r2SCAN run on Ba2CeAg5S6 (C2/m) finished: electron effective mass m* = 1.10 mₑ
r²SCAN+rVV10 run on Cs2NaCl3 (cesium sodium chloride) (Cmcm, #63) finished: conduction-band effective mass along c = 0.41 mₑ, a-axis electron effective mass = 0.46 mₑ, me* along b = 0.48 mₑ
r2SCAN run on Ba3MgTe2O9 (P-3m1) finished: C_abs/V of a small sphere in water (400–700 nm) = 5.3 μm²/μm³, C_abs/V of a small sphere in water (700–1350 nm) = 17 μm²/μm³
r2SCAN run on Ag6Ge2O7 (P2_1, #4) finished: atomic volume = 14.5 Å3/atom [measured: volume 14.50 Å³/atom (diffraction)]
r2SCAN run on YNi2Zn10 (Cmcm) finished: unscreened plasma frequency = 3.95 eV, RMS Fermi velocity = 4.69 ×10⁵ m/s, resistivity–mean free path product (ρλ) = 16.0 ×10⁻¹⁶ Ω m², lowest Drude plasma frequency = 3.68 eV, ωp,max = 4.20 eV, resistivity × MFP along the best axis = 15.1 ×10⁻¹⁶ Ω m²
r2SCAN run on TmMnGe (thulium manganese germanide) (Pnma, #62) finished: interband part of Im ε(ω) at a photon energy of 3 eV = 12, interband part of Im ε(ω) at a photon energy of 5 eV = 8.7
r²SCAN + spin-orbit coupling run on Th2Fe17 (R-3m) finished: magnetic anisotropy constant K = 6.90 MJ/m³, magnetic anisotropy energy (MAE) = 0.68 meV per magnetic atom, magnetocrystalline anisotropy field μ₀H_A = 9.4 T, κ (magnetic hardness) = 1.59, upper limit of the energy product = 678 kJ/m³, μ₀M_spin = 1.85 T [measured: saturation moment per atom 1.6 μB (powder, 5 K, SQUID magnetometry up to 5.5 T)]
r2SCAN run on ZrMoAl intermetallic (Imma, #74) finished: dNN(Mo–Mo) = 2.63 Å, minimum molybdenum–aluminum bond distance d_min = 2.67 Å, minimum zirconium–aluminum bond distance d_min = 3.09 Å